DFT results

Task: estimate the DFT (PBE) result for Al4C2Ge [R3m] (at a pressure of 2 GPa).
Answer: volume 14.3 Å³/atom

Task: estimate the DFT (PBE) result for Ru3HgC [Pm-3m].
Answer: lowest optical phonon at the zone centre (negative if imaginary) 76.27 cm⁻¹

Q: What does DFT (PBE) give for δ-niobium nitride?
A: The volume is 10.8 Å³/atom.
In experiments on it, the volume is 10.57 Å³/atom (diffraction).

Task: estimate the PET-OMAD-S (machine-learned potential) result for Ga5AlN6 [P3m1] (+2.4% biaxial strain in the (0001) plane, other dimensions held).
Answer: energy relative to the unstrained cell 17.79 meV/atom and mean in-plane stress, positive in tension 9.923 GPa

Task: estimate the DFT (PBEsol) result for Ba3PbNb2O9 [P6_3/mmc] ((0001)-plane biaxial strain: +0.5%).
Answer: strain normal to the (0001) plane -0.336 %

Task: estimate the DFT (PBEsol) result for Si2Ge5C [P3m1].
Answer: density of states within about 0.2 eV of the Fermi level 0.092 states/eV per atom

Task: estimate the DFT (PBEsol) result for HfSn2SiO8 [Pm].
Answer: volume 11.2 Å³/atom

Task: estimate the DFT (PBEsol) result for TaNbCo6 [P-6m2] (uniaxially strained by +2.4% along [0001]).
Answer: density of states within about 0.2 eV of the Fermi level 0.980 states/eV per atom, energy relative to the unstrained cell 8.063 meV/atom and uniaxial stress, positive in tension 9.609 GPa

Q: What does DFT (PBE) give for SmLa [R-3m] (uniaxially strained by +0.75% along [1-100])?
A: The net moment is 3.31 μB/atom.

Task: estimate the CHGNet 0.3.0 (machine-learned potential) result for PbZrN2 [P4/nmm].
Answer: volume 17.0 Å³/atom

Q: What does DFT (PBE) give for antiperovskite Sr3NSb [Pm-3m]?
A: The volume is 28.4 Å³/atom.

Q: What does DFT (r2SCAN) give for SnSi5 [P3m1] (under +3.6% shear between [0001] and [11-20])?
A: The lowest optical phonon at the zone centre (negative if imaginary) is 71.28 cm⁻¹.

Q: What does GFN1-xTB (tight binding) give for magnesium gallate (MgGa2O4) [R3m]?
A: The shear modulus (Hill average) is 45.45 GPa, the Young's modulus (Hill average) is 120.0 GPa, the energy relative to the Imma structure is 63.70 meV/atom, the Poisson's ratio (Hill average) is 0.320, the longitudinal speed of sound in a polycrystal is 5.862 km/s and the transverse speed of sound in a polycrystal is 3.017 km/s.

Task: estimate the DFT (PBEsol) result for Mn6GaSn [P-6m2].
Answer: energy of formation 0.09 eV/atom

Task: estimate the DFT-LDA result for TaRuCoPt [P4mm] (remark: doubtful).
Answer: net moment 0.00 μB/atom

Task: estimate the DFT (PBEsol) result for Fe4O3F5 [Amm2] (uniaxial ε_[010] = -2.25%, ε⊥ = 0) (remark: doubtful).
Answer: density of states within about 0.4 eV of the Fermi level 0.392 states/eV per atom and spin polarisation near the Fermi level -7.34 %

Q: What does SCAN give for magnesium zirconate (MgZrO3) [R3c] (remark: doubtful: it includes the strain energy of another functional's geometry)?
A: The energy of formation is -3.49 eV/atom.

Q: What does DFT (PBEsol) give for YScIn2Al2N6 [P3m1] (uniaxially strained by -0.5% along [0001])?
A: The volume is 11.2 Å³/atom.

Task: estimate the DFT (PBE) result for LiBiSn2O6 [R3] (at a pressure of 6 GPa).
Answer: calculated band gap 2.08 eV

Q: What does DFT (PBEsol) give for Hf2ZrTiO8 [Pm] (uniaxially strained by -3.6% along [001])?
A: The volume is 10.9 Å³/atom.

Q: What does DFT (PBE) give for CsNaF2 [R-3m] ((0001)-plane biaxial strain: +1.5%) (remark: doubtful)?
A: The hole mass (harmonic mean over directions) is 2.323 m_e.

Task: estimate the PET-MAD-S 1.6 (machine-learned potential) result for Cd3ZnS4 [Cmmm].
Answer: volume 19.5 Å³/atom

Q: What does PET-MAD-S 1.6 (machine-learned potential) give for Ni4Bi3Sb [P-6m2] (uniaxially strained by -3% along [1-100])?
A: The volume is 18.6 Å³/atom.

Q: What does DFT (PBEsol) give for Y2RhZn [P4/mmm] (+3% biaxial strain in the (001) plane)?
A: The volume is 21.1 Å³/atom.